With DFT (PBEsol), we obtain for tetragonal CoPtAl2 [P4/mmm] (on the lattice of CoNiAl2) a N(E) within ~0.2 eV of EF of 0.407 states/eV per atom, a ⟨vF⟩ of 5.447 10⁵ m/s, a spin polarization near the Fermi level of 3.19 % and a highest spin magnetic moment among all atomic sites of 0.671 μB.
Calculations on α-FeSO4 [Cmcm] (spins alternating (001) planes) with DFT (PBE) yield an average volume per atom of 12.1 Å³/atom. In the lab, FeSO4 (Pnma) shows a volume of 11.81 Å³/atom (293 K, diffraction).
With PBE+D3(BJ), we obtain for hexagonal Al2SeS [P-6m2] an average volume per atom of 22.9 Å³/atom.
Calculations on hexagonal RuPBr [P-6m2] (at 1.5 GPa) with HSE03 yield a highest spin magnetic moment among all atomic sites of 3.015 μB.
With MACE-MPA-0 (machine-learned potential), we obtain for monoclinic HfTiSi4 [C2/m] an enthalpy of formation of -0.57 eV per atom.
Calculations on orthorhombic HfZrN2 [Pmmn] with DFT (PBEsol) yield an average volume per atom of 11.6 Å³/atom.
With DFT (PBEsol), we obtain for 2H-SnS2 [P-3m1] (+1.5% shear strain between [11-20] and [1-100]) a calculated Eg of 1.05 eV. Measurements on unstrained SnS2 (2H, P-3m1) find a band gap of 2.2 eV (indirect).
With DFT (PBE), we obtain for FeB-type YNi [Pnma] (+1.6% biaxial strain in the (001) plane, other dimensions held) a N(E) within ~0.2 eV of EF of 0.763 states/eV per atom.